DFT results

[HSE06+D3(BJ)] Sn2TiS2Se4 (P-3m1), +3% biaxial strain in the (0001) plane: calculated band gap = 0.69 eV
[mBEEF] SrZnAg (P-6m2), on the lattice of SrAuAg: calculated band gap = 0.00 eV
[DFT-PBEsol] GaAl₅N₅P (P3m1): K_0 = 161 GPa
[PET-MAD-S 1.6 (machine-learned potential)] Sc2Ru3In (Cmmm): cell volume per atom = 16.3 A^3/atom
[DFT (LDA)] MoSn₂ (I4/mcm): D(E) averaged from about 0.4 eV below to about 0.4 eV above E_F = 0.443 states/eV per atom
[DFT (r2SCAN)] Mg3Cu3S4Te2 (P3m1), at 2 GPa: relative change in volume ΔV/V_0 = -3.250 %
[optB88-vdW] BeCd₅S₄Se₂ (Cm): hole conductivity effective mass (directional harmonic mean) = 0.335 m0
[hybrid DFT (HSE06)] K₂BaMo₂O₈ (R3̄m), +2% strain along [11̄00], no Poisson relaxation: calculated minimum vertical band gap = 6.124 eV
[hybrid DFT (HSE06)] Si₅C (P3m1), in the Ge₅C lattice: calculated band gap = 0.00 eV
[hybrid DFT (HSE06)] HfNb₃ (P4/mmm): formation energy from the elements = 0.13 eV/atom
[DFT-PBEsol] fergusonite YNbO4 (C2/c): cell volume per atom = 12.1 A^3/atom; vs experimental value: volume 12.22 Å³/atom (diffraction)
[MACE-MPA-0 (machine-learned potential)] CaLa2InS (P4/mmm): cell volume per atom = 32.5 A^3/atom
[r2SCAN+D3(BJ)-ATM] LiLa₂AuO₂Se₂ (P4̄m2), biaxially strained by +1.6% in the (001) plane: calculated band gap = 1.60 eV
[hybrid DFT (HSE06)] TiMoGe₂Si₂ (F222): calculated band gap = 0.00 eV
[DFT-PBEsol] CsKSe (P4₂/mmc): formation energy from the elements = -1.05 eV/atom
[HSEsol+SOC] Cs3TeO4F (P-43m), +1.5% biaxial strain in the (111) plane: calculated band gap = 4.94 eV
[DFT-PBEsol] CdHgZn₂Te₄ (P3m1): K_0 = 45 GPa
[DFT (r2SCAN)] GaAl₂P₂Sb (I4̄m2): formation energy from the elements = -0.44 eV/atom
[GW (G₀W₀@r2SCAN)] B₇NP₆ (I4̄m2): calculated band gap = 1.33 eV
[DFT-PBEsol] Ga2Al3N5 (R3m): conduction-band effective mass = 0.24 m0
[HLE17] GaSiIO₆ (P312): hole conductivity effective mass (directional harmonic mean) = 0.993 m0
[rVV10] Hf6TeSe3 (Amm2), +1.5% biaxial strain in the (001) plane (remark: without LO-TO splitting): top zone-centre optical mode = 190 cm⁻¹
[DFT (r2SCAN)] PtAu₂In (I4̄m2): length of lattice vector a = 4.079 angstrom, lattice constant c = 8.412 angstrom, volumetric mass density = 16.70 g/cm³, mean NN distance = 2.885 angstrom
[DFT (r2SCAN)] CdHg₂Se₃ (Cmc2₁): formation energy from the elements = -0.42 eV/atom